Computed values

Measurements on EuMnO3 (Pnma) find a = 5.866, b = 7.448, c = 5.34 Å (diffraction, on the paper's own axes). We ran PBE+D3 on perovskite EuMnO3 and found that its unit-cell parameter a is 5.415 Å, its b is 7.627 Å and its c lattice constant is 5.394 Å. Experimentally, Ru (P63/mmc) has a = 2.704, c = 4.282 Å (hcp, 298 K). We ran MS2 on hexagonal close-packed Ru and found that its unit-cell parameter a is 2.695 Å and its c lattice constant is 4.249 Å.